When RbKAg2Se2 (P4mm) is calculated with PBEsol, the bulk modulus B0 is 27 GPa.
When Ni3Si (No. 139) (in the Ni3Ge lattice) is calculated with LDA, the net spin moment is 0.00 Bohr magnetons per atom.
When BeCu4S4Te (No. 160) is calculated with r²SCAN+D4, the mean atomic volume is 17.7 Å3/atom.
When ScGaAl2N4 (Cmmm) (+0.75% uniaxial strain along [100]) is calculated with r2SCAN (remark: without LO-TO splitting), the ω_max(Γ) is 758 cm-1.
We ran r2SCAN on Fr2ZnF5 (No. 123) (+2% axial strain along [110] at fixed cross-section) (remark: without LO-TO splitting) and found that its ω_max(Γ) is 471 cm-1.
We ran PET-OMat-S (machine-learned potential) on BeCd3Se2Te2 (No. 35) and found that its lowest optical phonon frequency at Γ (imaginary shown as negative) is 36.70 cm-1, its isotropic average of the lattice thermal conductivity tensor at 300 K is 3.476 W/m-K and its direction-averaged lattice contribution to the thermal conductivity at 300 K with every element isotopically pure is 3.537 W/m-K.
We ran HSE06 on SiGe2S6 (No. 43) and found that its calculated smallest valence-to-conduction band gap at the same k-point is 3.516 eV.
When IBr3 (No. 2) (pressurized to 2 GPa) is calculated with HSE06+D3 (remark: without LO-TO splitting), the ω_max(Γ) is 244 cm-1.
When NbZr3 (No. 25) is calculated with r2SCAN, the average DOS within approximately ±0.2 eV of the Fermi level is 0.996 states/eV per atom, the avg. Fermi velocity vF is 3.567 10⁵ m/s, the free-carrier plasma energy averaged over all directions is 4.487 eV and the ρ0λ averaged over transport directions is 11.40 10⁻¹⁶ Ω m².
We ran HSE06 on ordered Ga0.5Al0.5N (No. 59) (+4.5% shear deformation between [010] and [001]) and found that its calculated smallest valence-to-conduction band gap at the same k-point is 3.553 eV.
When AlTe (Fm-3m) (-1.5% uniaxial strain along [001]) is calculated with r2SCAN, the mean atomic volume is 24.7 Å3/atom.
We ran HSE06 on NiCuIn4 (No. 123) (in the NiAuIn4 lattice) and found that its lowest optical phonon frequency at Γ (imaginary shown as negative) is 62.76 cm-1.
We ran HSEsol on CaYIrRh3 (No. 160) (+3.6% shear deformation between [0001] and [1-100]) and found that its average DOS within approximately ±0.2 eV of the Fermi level is 0.566 states/eV per atom, its total energy per atom referenced to zero strain is 4.187 meV per atom and its shear stress component is 2.121 GPa.
We ran MACE-MPA-0 (machine-learned potential) on B3N2P (No. 44) ((100) plane strained biaxially by +1.2%) and found that its total energy per atom referenced to zero strain is 3.714 meV per atom and its average in-plane stress (σxx + σyy)/2 (tensile > 0) is 6.185 GPa.
We ran PBEsol on AlAgSeS (No. 156) and found that its directional harmonic mean hole mass ⟨1/mh*⟩⁻¹ is 0.644 m0, its modulus of rigidity (Hill average) is 28.27 GPa, its VRH Young's modulus is 75.81 GPa, its elastic modulus C11 is 116.8 GPa and its elastic modulus C12 is 51.83 GPa.
When ordered In0.8Al0.2As (No. 44) is calculated with SG4 (remark: doubtful: the gap is so narrow that the bands may be crossed or inverted), the calculated smallest valence-to-conduction band gap at the same k-point is 0.046 eV.
We ran EV93 on MgGeN2 (No. 166) and found that its electron band mass is 0.41 m0.
We ran DD-PBE0 on K2TlVSe4 (No. 121) (uniaxial strain ∥ [001]: +2%) and found that its calculated bandgap energy is 2.44 eV.
We ran SevenNet-l3i5 (machine-learned potential) on LuSeO3F (No. 11) and found that its mean atomic volume is 16.2 Å3/atom.
When wurtzite GaP (pressurized to 2 GPa) is calculated with HSE06, the calculated smallest valence-to-conduction band gap at the same k-point is 2.269 eV. In the lab, GaP (P63mc) shows a band gap of 2.19 eV (nanostructure, film, 10 K, photoluminescence excitation).
We ran r2SCAN on AuAgSn (P4/nmm) and found that its mean atomic volume is 20.3 Å3/atom.
When CaMg2P2 (P-3m1) (-2.4% uniaxial strain along [0001]) is calculated with B3PW91, the calculated smallest valence-to-conduction band gap at the same k-point is 3.563 eV, the total energy per atom referenced to zero strain is 3.847 meV per atom and the applied uniaxial stress (σ > 0 for tension) is -2.281 GPa.
When Rb4HClBr2 (No. 10) is calculated with DD-r²SCANH, the calculated bandgap energy is 6.44 eV.
When MgPtCu2 (No. 123) is calculated with HSE06, the average DOS within approximately ±0.2 eV of the Fermi level is 0.177 states/eV per atom and the avg. Fermi velocity vF is 9.995 10⁵ m/s.